DFT results

## Hg3Zn5S6Te2 (space group P3m1, #156)
HSE06 results
V/N: 24 Å3/atom

## USbTe (space group P4/nmm, #129)
r2SCAN results
V/N: 29 Å3/atom
experiment: volume = 28.15 Å³/atom (diffraction)

## Cs6OSe2 (space group P-3m1)
LDA results
V/N: 34 Å3/atom

## RhSn2 (space group Fm-3m, #225)
HSE06 results
V/N: 21 Å3/atom
experiment: RhSn2 (I4/mcm): volume = 19.37 Å³/atom (diffraction)

## TaNi (space group Pmma, #51)
HSE06 results
V/N: 14 Å3/atom

## Mg2HgSSe2 (space group Cmc21, #36)
LDA results
V/N: 25 Å3/atom

## cubic TiS2 (space group Fd-3m, #227), (110) biaxial strain, ε = +2%
PET-OMAD-S+D3(BJ) (machine-learned potential) results
V/N: 18 Å3/atom
experiment: unstrained TiS2 (C2/m): volume = 39.12 Å³/atom (diffraction)

## Ca2ScNbO6 (space group Fm-3m)
PBEsol results
V/N: 13 Å3/atom

## Cs4Ag2PAs (space group Amm2, #38), (100) biaxial strain, ε = -0.8%
r2SCAN results
V/N: 36 Å3/atom

## NbC (space group P-6m2, #187)
PBEsol results
V/N: 11 Å3/atom
experiment: NbC (Fm-3m): volume = 11.16 Å³/atom (diffraction)

## MgCd3SSe3 (space group P3m1), -1.5% biaxial strain in the (0001) plane
r2SCAN+rVV10 results
V/N: 27 Å3/atom

## Ba2TlPCl2 (space group P-6m2)
LDA results
V/N: 32 Å3/atom

## La3RhS2 (space group I4/mmm, #139)
TM results
V/N: 25 Å3/atom

## Hg4SSe2Te (space group C2, #5)
PET-OMAD-S (machine-learned potential) results
V/N: 29 Å3/atom

## TaNbCo2 (space group P21/m, #11)
PBEsol results
V/N: 14 Å3/atom

## Ti3Nb3Ge4 (space group Amm2, #38), (001) biaxial strain, ε = +2%
BEEF-vdW results
V/N: 17 Å3/atom

## Cs2NiF5 (space group P4/mmm, #123)
PBEsol results
V/N: 20 Å3/atom

## Co3PtCu (space group R3m, #160), external pressure of 10 GPa
PBEsol results
V/N: 11 Å3/atom

## Cs2CuAuCl2Br4 (space group I4/mmm)
HSE06 results
V/N: 34 Å3/atom

## C15H10O2 (space group P-1), at 4.5 GPa
HSE06+D3 results
V/N: 8 Å3/atom
experiment: C15H10O2 (P-1) at ambient pressure: volume = 9.78 Å³/atom (296 K, diffraction)

## Mg3CdBeSeTe4 (space group Cm, #8)
PBEsol results
V/N: 30 Å3/atom

## PtZn2Al (space group P63/mmc, #194)
PET-OMat-S (machine-learned potential) results
V/N: 16 Å3/atom

## ZrTiS2 (space group Pmma, #51)
r2SCAN results
V/N: 16 Å3/atom

## Ag2O (space group Pnma)
optB88-vdW results
V/N: 15 Å3/atom
experiment: Ag2O (Pn-3m): volume = 17.98 Å³/atom (diffraction)

## SrSn2Se3 (space group Immm), -1.2% uniaxial strain along [010]
r2SCAN results
V/N: 28 Å3/atom

## TaCu6Ni2 (space group C2/m)
PBEsol results
V/N: 12 Å3/atom

## LaYNi4Ga2 (space group P-6m2, #187), (0001) biaxial strain, ε = +2.4%
LDA results
V/N: 17 Å3/atom

## TaSi (space group Cmmm)
PET-OMat-S (machine-learned potential) results
V/N: 16 Å3/atom

## CrTlF6 (space group R-3, #148)
PET-OMat-S (machine-learned potential) results
V/N: 19 Å3/atom

## In2Ge2O7 (space group C2/m), at 9 GPa
PBEsol results
V/N: 12 Å3/atom
experiment: In2Ge2O7 (C2/m) at ambient pressure: volume = 12.54 Å³/atom (diffraction)

## NaLiB2C2 (space group P-6m2), +3% uniaxial strain along [0001]
CHGNet 0.3.0 (machine-learned potential) results
V/N: 9 Å3/atom

## YAsO4 (space group I41/amd, #141)
HSE06 results
V/N: 11 Å3/atom
experiment: volume = 12.40 Å³/atom (diffraction)